Simulation summary

ordered Mg0.5Zn0.5Se in R3m, no. 160 by MACE-MPA-0+D3(BJ) (machine-learned potential) → cell volume per atom 24.4 Å³/atom
Fe3CdSn in R3m, no. 160, +1.5% biaxial strain in the (0001) plane by PET-OMat-S (machine-learned potential) → energy difference ΔE with respect to the unstrained lattice 4.284 meV/atom, mean biaxial stress (tension positive) 2.776 GPa
GeSi2O6 in C222, no. 21, +0.8% uniaxial strain along [001] by GGA-PBE → cell volume per atom 14.9 Å³/atom
CaTi2Sn2 in P4/nmm, no. 129 by SCAN (remark: doubtful) → total magnetic moment per atom 0.85 μ_B/atom
CaCo2B2 in Fddd, no. 70 by GGA-PBE → ΔEf -0.36 eV per atom
dicesium sulfide in P63/mmc, no. 194 by MACE-MPA-0 (machine-learned potential) → cell volume per atom 39.6 Å³/atom; vs expt.: Cs2S (Pnma): volume 39.93 Å³/atom (diffraction)
SrAl2Si2 in P-3m1, +1% uniaxial strain along [0001] by PW91 → density of states within about 0.2 eV of the Fermi energy 0.126 states/eV per atom
HfSnO4 in Cmmm, no. 65, +3% biaxial strain in the (001) plane by GGA-PBE → static εr 20.4